Computed values

DFT (r2SCAN) run on LaFe3O4 (Pm-3n) finished: magnetization M = 1.38 μB/atom
rev-vdW-DF2 run on C3S2 (Cmce, No. 64), under +4.5% shear between [100] and [010] finished: energy difference ΔE with respect to the unstrained lattice = 0.383 meV/atom, shear stress component = 0.134 GPa
PET-OMat-S (machine-learned potential) run on TiIrNi2Ge2 (P4mm, No. 99) finished: Hill-averaged shear modulus G_H = 49.91 GPa, VRH Young's modulus = 136.9 GPa, c11 = 215.2 GPa, c12 = 148.8 GPa, c13 = 152.6 GPa, c33 = 284.8 GPa
DFT-PBEsol run on BaZrPbO5 (C2/c, No. 15), +1% biaxial strain parallel to (100) finished: CBM effective mass = 0.35 m₀
DFT (r2SCAN) run on Pd3Ag2Cu2 (C2/m) finished: atomic volume = 14.6 A^3/atom
hybrid DFT (HSE06) run on SrMnSn (P4/nmm) finished: magnetization M = 0.00 μB/atom
PET-MAD-S 1.6 (machine-learned potential) run on PdPbI6 (R-3m, No. 166), -0.75% biaxial strain parallel to (0001) finished: atomic volume = 40.4 A^3/atom
DFT (r2SCAN) run on Mg3Lu4Al (P4/mmm, No. 123), +2.4% biaxial strain parallel to (001) finished: average DOS within approximately ±0.2 eV of the Fermi level = 0.746 states/eV per atom, energy difference ΔE with respect to the unstrained lattice = 5.976 meV/atom, average in-plane stress (σ_xx + σ_yy)/2 (tensile > 0) = 1.655 GPa
hybrid DFT (HSE06) run on ordered Ge0.25Si0.75 (P-4m2, No. 115) (remark: doubtful: it includes the strain energy of another functional's geometry) finished: heat of formation = 0.01 eV atom⁻¹
MACE-MPA-0 (machine-learned potential) run on HfZr3Co4Fe4In4 (P-43m, No. 215) finished: aggregate compressional wave velocity V_P = 4.790 km s⁻¹, transverse sound velocity v_t of the polycrystalline aggregate = 2.575 km s⁻¹, Debye temperature from elastic wave velocities = 341.2 K
HSE12 run on TiZr2C2 (Immm, No. 71), (001) biaxial strain, ε_∥ = +3%, ε_⊥ = 0 finished: average DOS within approximately ±0.2 eV of the Fermi level = 0.373 states/eV per atom, energy difference ΔE with respect to the unstrained lattice = 35.54 meV/atom, average in-plane stress (σ_xx + σ_yy)/2 (tensile > 0) = 12.46 GPa
PET-OMAD-S (machine-learned potential) run on LiInGa4Se8 (P-42m, No. 111) (remark: without LO-TO splitting) finished: highest phonon wavenumber at q = 0 (without LO–TO splitting) = 357 cm⁻¹
r2SCAN+SOC run on Nb2Mo5 (C2/m, No. 12) (remark: doubtful: it includes the strain energy of another functional's geometry) finished: heat of formation = -0.10 eV atom⁻¹
EAM (force field) run on Ti2Cu3 (P4/nmm) (remark: doubtful: it relaxed to a cell whose proportions differ from the given one's by over 8%) finished: atomic volume = 14.3 A^3/atom; vs experimental value: volume 13.67 Å³/atom (diffraction)
TASK run on CsY5S8 (C2/m), -3.6% biaxial strain in the (001) plane finished: computed band gap = 3.10 eV
HSE06+D3 run on ScTaS4 (P2/m, No. 10), +2.4% biaxial strain parallel to (100) finished: lattice parameter a = 5.861 Å, cell parameter along the b axis = 3.616 Å, unit-cell edge length c = 6.347 Å, calculated density = 4.373 g cm⁻³, mean NN distance = 2.463 Å, minimum distance from Ta to its nearest neighbors = 2.420 Å
DFT (r2SCAN) run on HfMoN2 (P-6m2), at 12 GPa finished: dilatation ΔV/V = -3.756 %
r2SCAN0 run on Sc2InSe4Cl (C2/m, No. 12) finished: computed direct band gap = 2.547 eV
DFT (r2SCAN) run on Ga2AlP3 (F222) (remark: doubtful: it includes the strain energy of another functional's geometry) finished: heat of formation = 0.03 eV atom⁻¹
DFT (r2SCAN) run on HfN (P63/mmc), started as NiAs type finished: compression modulus = 257 GPa; vs experimental value: HfN (rock salt, Fm-3m): bulk modulus 306 GPa
DD-RSH-CAM+SOC run on RuN3O3Cl (P63mc, No. 186) finished: computed direct band gap = 4.014 eV
vdW-DF-cx run on Rh3Ni (P63/mmc, No. 194), pressurized to 8 GPa finished: average DOS within approximately ±0.2 eV of the Fermi level = 1.735 states/eV per atom, spin polarization ratio near the Fermi energy = -2.62 %, maximum local spin moment = 0.672 μ_B
r2SCAN+D3(BJ)-ATM run on C6H8N2O2 (P21/c, No. 14), pressurized to 1.5 GPa finished: atomic volume = 7.8 A^3/atom; vs experimental value: C6H8N2O2 (P21/c) at ambient pressure: volume 8.64 Å³/atom (173 K, diffraction)
DFT (r2SCAN) run on Hf3AuN (Pm-3m), +1% biaxial strain in the (110) plane finished: average DOS within approximately ±0.2 eV of the Fermi level = 0.502 states/eV per atom, energy difference ΔE with respect to the unstrained lattice = 3.030 meV/atom, average in-plane stress (σ_xx + σ_yy)/2 (tensile > 0) = 2.959 GPa